DFT results

Calculations on MgZnSeS (P1) (-1.2% biaxial strain in the (001) plane) with DFT-HSE06 yield a calculated E$_{g}$ (direct) of 2.912 eV.
Calculations on InSbSe$_{3}$ (#36) (ε_[100] = -3%, uniaxial) with DFT (LDA) yield a strain energy per atom of 5.701 meV/atom and a σ (uniaxial, tension positive) of -2.416 GPa.
Calculations on CaAg$_{2}$GeS$_{4}$ (#23) (ε_[100] = -0.75%, uniaxial) with GW (G₀W₀@HSE06) yield a calculated VBM–CBM gap of 1.7 eV.
With DFT-HSE06, we obtain for CsRhTe$_{2}$ (#166) a calculated E$_{g}$ (direct) of 1.185 eV.
Calculations on LaLu3S4TeSe (P1) with DFT-HSE06 yield an E$_{f}$ of -2.1 eV atom⁻¹.
With DFT-HSE06, we obtain for K$_{2}$TaSCl$_{5}$ (#107) a calculated VBM–CBM gap of 3.3 eV.
Calculations on MnCo$_{4}$Tl$_{2}$In (#47) with DFT-PBEsol yield a bulk modulus of 149 GPa.
Calculations on SrMg$_{6}$Al$_{2}$ (#123) with PBEsol+D3(BJ) yield an E$_{f}$ of -0.1 eV atom⁻¹.
With DFT-r2SCAN, we obtain for Ga$_{3}$Sb$_{3}$Te$_{4}$Se$_{2}$ (#2) a lattice parameter a of 7.418 Å, a cell parameter along the b axis of 7.421 Å, a unit-cell edge length c of 7.450 Å, a density of 6.161 g/cm3, a mean NN distance of 2.944 Å and a shortest Se–neighbor distance in the first coordination shell of 2.858 Å.
Calculations on MnFe$_{3}$ (#194) with DFT-PBEsol (remark: doubtful; without LO-TO splitting) yield a highest phonon wavenumber at q = 0 (without LO–TO splitting) of 316 1/cm.
With HSE06+D3(BJ), we obtain for InGaSTe (#164) a cell volume per atom of 27 Å³ per atom.
Calculations on PtPdAgMg (#47) with SCAN yield a cell volume per atom of 15 Å³ per atom.
Calculations on BaLa$_{2}$O$_{2}$ (#139) (at the lattice parameters of BaY$_{2}$O$_{2}$) with DFT (LDA) yield a near-Fermi-level density of states (DOS, window half-width ≈ 0.2 eV) of 1.124 states/eV per atom.
With PET-OMat-S (machine-learned potential), we obtain for Cu$_{2}$HgSnSTe$_{3}$ (#8) (at p = 3 GPa) a softest optical mode frequency at q = 0 (negative if unstable) of 26.67 1/cm.
With DFT-r2SCAN, we obtain for Li$_{7}$Sb (#187) a near-Fermi-level density of states (DOS, window half-width ≈ 0.2 eV) of 0.264 states/eV per atom.
Experiment gives NbPd3 (I4/mmm) a volume of 14.90 Å³/atom (diffraction). With PET-OMat-S (machine-learned potential), we obtain for NbPd$_{3}$ (#194) a cell volume per atom of 16 Å³ per atom.
Calculations on Hg$_{5}$Se$_{2}$Te$_{3}$ (#160) with DFT (LDA) yield a bulk modulus of 49 GPa.
With mTASK, we obtain for ScGa$_{3}$Al$_{4}$N$_{8}$ (#156) an effective mass of electrons of 0.97 m_0.
Calculations on Mg$_{2}$ZnS$_{3}$ (#9) (at the lattice parameters of Mg$_{2}$ZnSe$_{3}$) with DFT-HSE06 yield a calculated VBM–CBM gap of 3.3 eV.
Calculations on Mo$_{4}$RhPt$_{3}$ (#38) with DFT-r2SCAN yield a calculated VBM–CBM gap of 0.0 eV.
Calculations on In$_{2}$Al$_{2}$PSb$_{3}$ (#115) with DFT-r2SCAN (remark: without LO-TO splitting) yield a highest phonon wavenumber at q = 0 (without LO–TO splitting) of 337 1/cm.
With PET-OMat-S (machine-learned potential), we obtain for Ba$_{4}$SbCl$_{5}$ (#71) a modulus of rigidity (Hill average) of 11.10 GPa, a Young's modulus (Voigt–Reuss–Hill average) of 28.58 GPa, an ω$_{max}$(Γ) of the simulation cell of 170.1 1/cm, a Poisson's ratio ν$_{H}$ in the Hill approximation of 0.288, a longitudinal wave speed c$_{L}$ in a polycrystal of 3.224 km s⁻¹ and a v$_{t}$ (polycrystal) of 1.760 km s⁻¹.
With DFT-PBEsol, we obtain for Ga3P2As (P63mc) a cell volume per atom of 21 Å³ per atom.
With DFT-PBEsol, we obtain for IrCuIn2 (Pmmm) a bulk modulus of 144 GPa.
Calculations on Ta$_{2}$W$_{2}$Cu (#139) with DFT (LDA) yield a cell volume per atom of 15 Å³ per atom.
With DFT-PBEsol, we obtain for WTi$_{2}$S$_{5}$Te (#156) (at the lattice parameters of WMo$_{2}$S$_{5}$Te) a total magnetic moment per atom of 0.0 μ_B/atom.
Calculations on LaSb$_{2}$O$_{4}$I (#123) with DFT-r2SCAN yield an effective mass of electrons of 0.21 m_0.
With PET-OMat-S (machine-learned potential), we obtain for MgCdHg$_{3}$Se$_{5}$ (#160) a cell volume per atom of 30 Å³ per atom.
Calculations on 4H-SnS$_{2}$ (ε_[11-20] = -3.6%, uniaxial) with r2SCAN+D3(BJ) yield a strain energy per atom of 13.01 meV/atom and a σ (uniaxial, tension positive) of -5.154 GPa.
As measured, unstrained NiSi (Pnma) has a band gap of 0 eV (a metal, no gap). With DFT-r2SCAN, we obtain for ε-FeSi-type NiSi (ε_[111] = -2.4%, uniaxial) a calculated VBM–CBM gap of 0.0 eV.
With BEEF-vdW, we obtain for Ta$_{4}$NbMo$_{7}$ (#139) an E$_{f}$ of -0.2 eV atom⁻¹.
Calculations on In$_{2}$AlN$_{2}$P (#156) with AM05 yield a near-Fermi-level density of states (DOS, window half-width ≈ 0.4 eV) of 0.064 states/eV per atom.